Calculated properties

formula, space group, system, functional, remark, result, experiment
rhombohedral LaNi₃, R3̄m, at 12 GPa, DFT-PBE, -, computed energy gap 0.00 eV, -
AgThCuS3, Cmcm, on the lattice of KThCuS3, SevenNet-0 (machine-learned potential), -, minimum optical phonon frequency ω_min at the Γ point (imaginary modes negative) 16.52 1/cm, -
K2Te, Fm-3m, at 1 GPa, DFT-HSE06, -, computed E_g (direct) 3.044 eV, -
rhombohedral LiICl₂, R3̄m, -, GW (G0W0@LDA), -, computed energy gap 3.82 eV, -
tetragonal Li₄NbO₄, I4/m, +3% biaxial strain in the (001) plane, PET-OMat-S (machine-learned potential), -, mean atomic volume 11.3 Å³ per atom, -
RbInS2, I-42d, -, DFT-PBEsol, -, harmonic average of the effective mass of holes over crystal directions 0.760 m₀, -
cubic Rb₂SiF₆, Fm3̄m, -0.5% uniaxial strain along [001], DFT-r2SCAN, without LO-TO splitting, highest Γ-point phonon frequency 728 1/cm, "unstrained Rb2SiF6 (Fm-3m): highest zone-centre phonon 732 cm⁻¹ (powder, infrared absorption in Nujol mull)"
cubic CdCu₃O₄, Pm3̄m, -, revPBE, -, mean atomic volume 11.0 Å³ per atom, -
cubic NiSe₂, Pa3̄, "+3% biaxial strain in the (111) plane, other dimensions held", PET-OMat-S (machine-learned potential), -, E(ε) − E(0) 17.40 meV atom⁻¹; half-trace of the in-plane stress tensor (compression negative) 4.994 GPa, -
trigonal NbWC, P3m1, -0.5% uniaxial strain along [11-20], DFT-PBEsol, -, mean strain normal to the load axis 0.122 %, -
tetragonal PbGeO₂, P4mm, -, DFT (LDA), -, heat of formation -1.24 eV per atom, -
Be2Cd3S4Te, I-4m2, -, DFT-PBEsol, -, C13 56.53 GPa; C33 96.24 GPa; C44 13.39 GPa; Poisson's ratio ν_H in the Hill approximation 0.374; aggregate compressional wave velocity V_P 4.412 km s⁻¹; polycrystalline transverse sound velocity 1.982 km s⁻¹, -
Ge5SiN8, R-3m, -3.6% uniaxial strain along [1-100], DFT-r2SCAN, -, lattice parameter a 5.623 angstrom; unit-cell parameter c 14.14 angstrom; crystallographic density D_x 6.331 g/cm^3; mean nearest-neighbor separation 1.887 angstrom; shortest Ge nearest-neighbour distance 1.856 angstrom; longest center-to-vertex distance in the Ge coordination polyhedron 1.995 angstrom, -
trigonal TiTaS₄, P3̄m1, -, LDA (VWN), -, electronic density of states near the Fermi level (within about 0.2 eV) 0.381 states/eV per atom, -
anti-Ruddlesden-Popper Sr₄Sb₂O, I4/mmm, -, r2SCAN+rVV10, -, computed E_g (direct) 1.446 eV, -
chalcopyrite AgGaS2, I-42d, -2% biaxial strain in the (001) plane, PET-OMAD-S+D3(BJ) (machine-learned potential), -, mean atomic volume 20.1 Å³ per atom, unstrained AgGaS2 (I-42d): volume 21.15 Å³/atom (diffraction)
spinel Ni₃O₄, -, -, DFT-r2SCAN, not the ground state; doubtful, electronic density of states near the Fermi level (within about 0.4 eV) 0.615 states/eV per atom, -
CdHg2Zn3O6, Cm, -1.5% biaxial strain in the (100) plane, DFT-PBEsol, -, longest center-to-vertex distance in the Cd coordination polyhedron 2.230 angstrom; out-of-plane strain normal to (100) 1.650 %, -
trigonal In₂ScAlO₄, P3̄m1, -, SevenNet-0 (machine-learned potential), -, bulk modulus K 96 GPa, -
monoclinic Cs₄PbSnSe₆, Cm, -, PET-OMat-S (machine-learned potential), -, heat of formation -0.87 eV per atom, -
hexagonal NbW₃Se₈, P6̄m2, -, GFN1-xTB (tight binding), -, mean atomic volume 18.6 Å³ per atom, -
orthorhombic Ba₂ScNbO₆, Pmm2, -, DFT-r2SCAN, doubtful: it includes the strain energy of another functional's geometry, heat of formation -3.35 eV per atom, -
tetragonal SnSi₁₁, P4̄m2, +1% biaxial strain in the (001) plane, PET-OMat-S (machine-learned potential), without LO-TO splitting, highest Γ-point phonon frequency 486 1/cm, -
hexagonal CaHgAs, P6₃/mmc, -, SevenNet-0 (machine-learned potential), -, mean atomic volume 24.6 Å³ per atom, -